Crystal  Symmetry  Case  Theory  Remark  Result  measured
monoclinic F8InPd2  No. 12  -  GGA-PBEsol  -  bulk modulus 39 GPa  -
InN  F-43m  +2% uniaxial strain along [110]  DFT-LDA  -  volume 15.2 Å³/atom  unstrained InN (P63mc): volume 15.39 Å³/atom (diffraction)
SrSiN2  I-42d  on the lattice of SrGeN2  GLLB-SC  -  theoretical band gap 5.36 eV  unstrained SrSiN2 (P21/c): optical gap 4.2 eV (roughly, at an unstated temperature)
tetragonal Al2As3B  No. 119  -  B3LYP  -  theoretical band gap 2.24 eV  -
hexagonal AgCuGa2O4  No. 187  pressurized to 4.5 GPa  HSE  without LO-TO splitting  highest zone-center phonon 769 cm-1  -
AlB2  P6/mmm  +1% uniaxial strain along [0001]  GGA-PBEsol  -  lowest optical phonon at the zone centre (negative if imaginary) 290.2 cm⁻¹  -
HgTlCl  P4/nmm  -  HSE  -  volume 32.7 Å³/atom  -
tetragonal Br2ClIn2Na  No. 139  -  GGA-PBEsol  -  volume 31.3 Å³/atom  -
cubic TaV4W  No. 216  -  GGA-PBEsol  without LO-TO splitting  highest zone-center phonon 422 cm-1  -
rhombohedral LaPSSc  No. 160  -  HSE  doubtful: it includes the strain energy of another functional's geometry  formation energy -1.99 eV/atom  -
rhombohedral potassium iodate  No. 161  -  GGA-PBEsol  -  static dielectric constant 10.1  KIO3 (P1): static permittivity 16.9 (at 2 MHz)
CsKIn2Pb2  P4mm  +2.25% shear strain between [100] and [001]  MACE-MPA-0 (machine-learned potential)  without LO-TO splitting  highest zone-center phonon 104 cm-1  -